DFT results

formula, symmetry, system, experiment, theory, result
B2 AlRu, Pm-3m, -, "a = 2.992 Å (quoted from Fleischer et al.), density 7.95 g/cm³ (B2)", PBE, unit-cell edge length a 3.003 Å; crystallographic density Dx 7.851 g/cm3; mean distance to the closest neighbouring atom 2.601 Å; shortest interatomic contact 2.601 Å
Se2 Ta1, -, "point defect P_{Se} in a sheet, sublattice concentration 1/24", -, PBE, unit-cell edge length a 3.470 Å; out-of-plane distance between the outermost atoms 3.466 Å; avg. dopant–NN distance (3 neighbors) 2.450 Å; change in the in-plane area per atom -0.017 %